Simulation summary

With PBEsol, we obtain for ordered Sn₃Si₆.₅Ge₁₀.₅Al [Cm] (close dopant pair) a binding energy E_b of the defect pair (negative for attraction) of 0.338 eV.

Calculations on a neutral C-site vacancy (site 3 of 3) in Ti₂Hf₂C₃N [R3m] (32 atoms/cell) with LAK yield a density of states within about 0.4 eV of the Fermi energy of 0.222 states/eV per atom.

With PBE, we obtain for a neutral In-site vacancy in InMo₆As [Pm-3] (vs. pure elements, 32 atoms/cell) a formation energy of 1.3 eV.

Calculations on an atomically thin sheet of GeBiSbTe₄ [R3m] (1-layer) with r2SCAN (remark: doubtful) yield an electron affinity χ of 4.0 eV.

With LDA, we obtain for a (010) slab of Cd₂CaC₃N₆ [C2/m] (16.0 Å thick) a calculated band gap of 2.5 eV.

Calculations on bcc iron [Im-3m] with PBE yield a bulk elastic modulus of 189 GPa. Experimentally, it has a bulk modulus of 168.3 GPa (bcc).

Calculations on a neutral Sn vacancy (site 1 of 3) in Ag12Sn3Sb [Pmm2] (32-atom cell) with r²SCAN+D3(BJ) yield a density of states within about 0.4 eV of the Fermi energy of 0.274 states/eV per atom.

With PBEsol, we obtain for the (110) surface of Ta2MoCo [Fm-3m] (8.9 Å film) a total magnetic moment per atom of 0.1 μ_B/atom.

With PBE+D3(BJ), we obtain for a neutral Ag-site vacancy (next to 8 Li and 4 Sb) in BiLi₄Ag₂Sb [P4/nmm] (vs. pure elements, 32 atoms/cell) (remark: doubtful: it includes the strain energy of another functional's geometry) a formation energy of 0.5 eV.

With HSE06, we obtain for a (11-20) slab of BAlN₂ [P3m1] (7.1 Å thick) an electron affinity χ of 2.2 eV.

Calculations on a (10-10) slab of InAlO₃ [P6₃/mmc] (11.3 Å thick) with PBEsol yield a mean nearest-neighbor separation of 1.912 Å, a slab thickness d between the centres of the outermost atoms of 10.53 Å and a shortest interatomic distance of 1.749 Å.

Calculations on tetragonal copper cadmium germanium selenide with HSE06 (remark: doubtful) yield a calculated width of the largest electronic gap close to E_F of 0.858 eV. In experiments on it, the band gap is 1.2 eV (tetragonal stannite, single crystal, 300 K, optical absorption).